DFT results

* GeSi2O6 (space group C2), (001) surface, against: CdTe: r2SCAN+rVV10 E_vac − E_VBM (semilocal DFT) 8.87 eV, electron affinity χ from a semilocal functional 3.36 eV
* wurtzite AlN (space group P63mc), (10-10) surface: r²SCAN E_vac − E_VBM (semilocal DFT) 6.19 eV, electron affinity χ from a semilocal functional 1.31 eV; vs expt.: AlN (P63mc): ionisation energy 9.5 eV (air-exposed epitaxial film, unchanged after sputter and anneal, synchrotron ARUPS), electron affinity 1.9 eV
* NaLi2Ga2O3(BO3) (space group #36), (010) slab: r2SCAN+rVV10 E_vac − E_VBM (semilocal DFT) 5.01 eV, electron affinity χ from a semilocal functional 1.98 eV
* BeGa2O4 (space group #148), (0001) slab: r2SCAN+rVV10 (remark: about 0.7 eV more on a face of like energy) E_vac − E_VBM (semilocal DFT) 7.21 eV, electron affinity χ from a semilocal functional 3.46 eV
* titania (TiO2) (space group #64), (001) slab: r²SCAN E_vac − E_VBM (semilocal DFT) 7.29 eV, electron affinity χ from a semilocal functional 4.79 eV; vs expt.: TiO2 (P42/mnm): ionisation energy 7.57 eV (single crystal, (001) face, UPS work function plus XPS valence-band edge); TiO2 (phase not stated): electron affinity 4.1 eV
* RbLi2Sc3O6 (space group #164), (0001) slab: r2SCAN+rVV10 E_vac − E_VBM (semilocal DFT) 1.15 eV, electron affinity χ from a semilocal functional -2.80 eV
* ThZnAsN (space group #166), (11-20) slab, against: TiO2: r2SCAN+rVV10 E_vac − E_VBM (semilocal DFT) 3.88 eV, electron affinity χ from a semilocal functional 2.93 eV
* BaBi2V4O16 (space group #147), (0001) slab: r2SCAN+rVV10 E_vac − E_VBM (semilocal DFT) 9.58 eV, electron affinity χ from a semilocal functional 7.74 eV
* TlGaCl6 (space group #2), (001) slab: r2SCAN+rVV10 E_vac − E_VBM (semilocal DFT) 8.31 eV, electron affinity χ from a semilocal functional 7.39 eV
* TiSnMoO7 (space group #14), (001) slab: r2SCAN+rVV10 E_vac − E_VBM (semilocal DFT) 8.49 eV, electron affinity χ from a semilocal functional 6.65 eV
* Cs2TeF6 (space group #225), (111) slab: r2SCAN+rVV10 E_vac − E_VBM (semilocal DFT) 5.47 eV, electron affinity χ from a semilocal functional 0.96 eV
* Mg2ScAlO5 (space group #160), (11-20) slab: r²SCAN E_vac − E_VBM (semilocal DFT) 5.94 eV, electron affinity χ from a semilocal functional 1.18 eV
* lithium amide (LiNH2) (space group #113), (001) slab: r2SCAN+rVV10 E_vac − E_VBM (semilocal DFT) 4.92 eV, electron affinity χ from a semilocal functional 0.90 eV
* K3Ir2H9 (space group #167), (01-12) slab: r²SCAN E_vac − E_VBM (semilocal DFT) 4.15 eV, electron affinity χ from a semilocal functional 1.38 eV
* scandium vanadate (ScVO4) (space group #12), (001) slab: r2SCAN+rVV10 (remark: the crystal distorts in a learned potential) E_vac − E_VBM (semilocal DFT) 7.15 eV, electron affinity χ from a semilocal functional 4.60 eV
* LaAc3O6 (space group #164), (02-21) slab: r²SCAN E_vac − E_VBM (semilocal DFT) 4.87 eV, electron affinity χ from a semilocal functional 0.80 eV
* NiSe2O7 (space group P21), (001) surface: r2SCAN+U+rVV10 E_vac − E_VBM (semilocal DFT) 9.06 eV, electron affinity χ from a semilocal functional 5.78 eV
* GeAs2O7 (space group #4), (001) slab: r2SCAN+rVV10 E_vac − E_VBM (semilocal DFT) 10.33 eV, electron affinity χ from a semilocal functional 6.80 eV
* CuIn2SbF14 (space group #2), (001) slab: r2SCAN+rVV10 E_vac − E_VBM (semilocal DFT) 11.25 eV, electron affinity χ from a semilocal functional 10.01 eV
* AsP3S6 (space group P-1), (010) surface, against: water: r2SCAN+rVV10 E_vac − E_VBM (semilocal DFT) 6.07 eV, electron affinity χ from a semilocal functional 3.81 eV
* (H3O)Cd(HCl)BrClF (space group #12), (001) slab: r2SCAN+rVV10 E_vac − E_VBM (semilocal DFT) 8.49 eV, electron affinity χ from a semilocal functional 5.28 eV
* BaSr2Mg6N6 (space group P-31m), (2-1-11) surface: r2SCAN+rVV10 E_vac − E_VBM (semilocal DFT) 2.79 eV, electron affinity χ from a semilocal functional 0.80 eV
* SbO(AsO4) (space group P21/c), (110) surface, atoms: as cut: r2SCAN+rVV10 E_vac − E_VBM (semilocal DFT) 8.15 eV, electron affinity χ from a semilocal functional 5.72 eV
* LiAlGe2Se4 (space group #14), (010) slab, against: water: r2SCAN+rVV10 E_vac − E_VBM (semilocal DFT) 5.59 eV, electron affinity χ from a semilocal functional 3.64 eV
* SrHf(BO3)2 (space group R-3), (01-12) surface, against: GaN: r²SCAN E_vac − E_VBM (semilocal DFT) 7.64 eV, electron affinity χ from a semilocal functional 1.76 eV
* PbLa6O4(PO4)4 (space group #2), (-211) slab, against: InP: r²SCAN (remark: about 1.1 eV less on a face of like energy) E_vac − E_VBM (semilocal DFT) 6.67 eV, electron affinity χ from a semilocal functional 1.80 eV
* Ni6Mo2Sb2O17 (space group R32), (0001) surface: r2SCAN+U+rVV10 E_vac − E_VBM (semilocal DFT) 8.70 eV, electron affinity χ from a semilocal functional 6.59 eV
* Cs4Be3As2S2 (space group #66), (100) slab: r²SCAN E_vac − E_VBM (semilocal DFT) 1.20 eV, electron affinity χ from a semilocal functional -0.52 eV
* UOCl4 (space group #87), (110) slab: r²SCAN E_vac − E_VBM (semilocal DFT) 8.38 eV, electron affinity χ from a semilocal functional 6.69 eV
* CaU2O2Cl10 (space group #2), (001) slab: r2SCAN+rVV10 E_vac − E_VBM (semilocal DFT) 8.30 eV, electron affinity χ from a semilocal functional 6.48 eV
* NaLiTiCl6 (space group #148), (0001) slab: r2SCAN+rVV10 E_vac − E_VBM (semilocal DFT) 8.26 eV, electron affinity χ from a semilocal functional 5.57 eV
* Ba4Sr3O2(O2)5 (space group C2/c), (100) surface: r²SCAN E_vac − E_VBM (semilocal DFT) 1.93 eV, electron affinity χ from a semilocal functional -0.77 eV